Simulation summary

Measurements on unstrained CoSi2 (Fm-3m) find a volume of 12.87 Å³/atom (diffraction). AM05 predicts that CaF2-type CoSi2 (biaxially strained by -1% in the (001) plane) has a volume of 12.3 Å³/atom.